Al6 Mn1 in Cmcm, arsenic at the manganese position, 1 in 4 by r²SCAN → density of electronic states g(E) within roughly 0.4 eV on either side of the Fermi level 0.383 states/eV per atom
As1 In5 P2 Sb2 in F222, germanium at the indium position (next to 4 Sb), 1 in 15 by r²SCAN → lattice parameter along the a axis 6.189 angstrom, lattice parameter b 6.190 angstrom, unit cell dimension c 31.05 angstrom, mean dopant-site bond length (CN = 4) 2.694 angstrom, ΔV/V (per-atom volumes) -0.382 %
GaAlN2 in Pna21 by HSE → lattice parameter along the a axis 5.443 angstrom, lattice parameter b 6.281 angstrom, unit cell dimension c 5.085 angstrom, density ρ 4.765 g/cm^3, mean nearest-neighbour (NN) spacing 1.900 angstrom, shortest nearest-neighbor distance 1.883 angstrom
Ca1 S5 Sn2 in Pmmn, neutral tin self-interstitial, 32-atom cell by r²SCAN+rVV10 → calculated HOMO-LUMO gap 0.127 eV
Al6 Au1 Ba1 in P4/mmm, neutral vacancy on the aluminum sublattice (9-fold site), 32-atom cell by GGA-PBEsol → density of electronic states g(E) within roughly 0.4 eV on either side of the Fermi level 0.294 states/eV per atom
Ag1 Cs2 S4 V1 in Fddd by HSE → volume 32.4 Å^3/atom; vs observed: volume 30.87 Å³/atom (diffraction)
Ca2 Cu2 Sn1 in C2/c by r²SCAN+rVV10 → volume 21.6 Å^3/atom
WTi3Mo2C6 in C2/m by vdW-DF2 (remark: doubtful: it includes the strain energy of another functional's geometry) → ΔEf -0.43 eV/atom